How well do first-principles methods describe NaFeF3 (Cmcm)?

Néel temperature
- measured: 48 K
- measured: 46 K (postperovskite, polycrystal, canted, weak ferromagnetism; phase recovered from high pressure, magnetic susceptibility)
- calculated, r2SCAN+U: 27 K

Volume
- measured: 11.95 Å³/atom (300 K, diffraction)
- calculated, r2SCAN+rVV10: 11.42 Å³/atom
- calculated, DFT (PBE): 12.27 Å³/atom
- calculated, DFT (PBEsol): 11.46 Å³/atom
- calculated, DFT-LDA: 10.74 Å³/atom
- calculated, PET-OMat-S (machine-learned potential): 12.4 Å³/atom
- calculated, r2SCAN meta-GGA: 11.61 Å³/atom
- calculated, PBE+U: 12.41 Å³/atom
- calculated, r2SCAN+U: 11.71 Å³/atom
- calculated, MACE-MPA-0 (machine-learned potential): 12.78 Å³/atom